Simulation summary

r2SCAN gives AsGe2Ti6 (space group P-62m, no. 189) an enthalpy of formation of -0.78 eV per atom. r2SCAN gives CrB4 (space group Immm) an enthalpy of formation of -0.26 eV per atom. r2SCAN gives GeO5PuTl (space group P-1, no. 2) an enthalpy of formation of -2.14 eV per atom. r2SCAN+rVV10 predicts that Sr5SnS6 (space group C2/m) has an enthalpy of formation of -2.13 eV per atom. r2SCAN+rVV10 gives As2Ba2Zn (space group Cmc21, no. 36) an enthalpy of formation of -1.14 eV per atom. r2SCAN gives Ca4Pd (space group I41/amd, no. 141) an enthalpy of formation of -0.32 eV per atom. r2SCAN predicts that Mo2N (space group P63/mmc) has an enthalpy of formation of -0.34 eV per atom. Experimentally, Mo2N (I41/amd) has a formation enthalpy of -69.61 kJ/mol (powder, 298 K, combustion calorimetry). r2SCAN+U gives brandtite Ca2Mn(AsO4)2·2H2O an enthalpy of formation of -1.97 eV per atom. r2SCAN gives Ga2RuSrZn (space group P4/mmm, no. 123) an enthalpy of formation of -0.41 eV per atom. r2SCAN+U gives Ba3CrO9Ta2 (space group C2/m, no. 12) an enthalpy of formation of -3.21 eV per atom. r2SCAN+rVV10 predicts that C11H16O5 (space group P-1, no. 2) has an enthalpy of formation of -0.36 eV per atom. r2SCAN predicts that CrFe3B2 (space group Fmm2) has an enthalpy of formation of -0.17 eV per atom. r2SCAN predicts that Au3La3Pt2 (space group Cmcm, no. 63) has an enthalpy of formation of -1.02 eV per atom. r2SCAN gives Al4Ga3InSr2 (space group P-4m2, no. 115) an enthalpy of formation of -0.37 eV per atom. r2SCAN+U gives FeO24Sb3V6 (space group R3, no. 146) an enthalpy of formation of -2.06 eV per atom. r2SCAN gives Pd5Pt4Ag (space group P4/mmm) an enthalpy of formation of -0.03 eV per atom. r2SCAN gives CsGeO5Pa (space group C2/c, no. 15) an enthalpy of formation of -2.73 eV per atom. r2SCAN gives BiCuIn (space group F-43m, no. 216) an enthalpy of formation of 0.08 eV per atom. r2SCAN+rVV10 gives C12H8CoN2O6 (space group C2/c, no. 15) an enthalpy of formation of -0.32 eV per atom. r2SCAN+rVV10 predicts that CsRb2Ag3P2 (space group R-3m) has an enthalpy of formation of -0.41 eV per atom. r2SCAN predicts that Ag4Mg2Sr3 (space group C2/m, no. 12) has an enthalpy of formation of -0.24 eV per atom. r2SCAN gives PdRu2Y4 (space group R-3m, no. 166) an enthalpy of formation of -0.46 eV per atom. r2SCAN gives Au9Ca2Ga3 (space group C222, no. 21) an enthalpy of formation of -0.44 eV per atom. r2SCAN gives AlCr2W (space group Imm2, no. 44) an enthalpy of formation of -0.01 eV per atom. r2SCAN predicts that LaCm3O4Cl4 (space group Amm2, no. 38) has an enthalpy of formation of -3.32 eV per atom. r2SCAN predicts that Cs2F12ScZn3 (space group R-3m, no. 166) has an enthalpy of formation of -2.99 eV per atom. r2SCAN+U gives GaLiO8V4 (space group I-4, no. 82) an enthalpy of formation of -2.46 eV per atom. r2SCAN gives TiIr2Be (space group Fm-3m) an enthalpy of formation of -0.89 eV per atom. r2SCAN predicts that double perovskite Ca2LaO6Ru has an enthalpy of formation of -2.64 eV per atom. r2SCAN predicts that Ir3O12Sr4Zn (space group P-1, no. 2) has an enthalpy of formation of -1.90 eV per atom. r2SCAN+rVV10 predicts that K3Ce2PuSe6 (space group C2/m) has an enthalpy of formation of -1.96 eV per atom. r2SCAN gives Ca3Sr4 (space group Immm, no. 71) an enthalpy of formation of 0.00 eV per atom.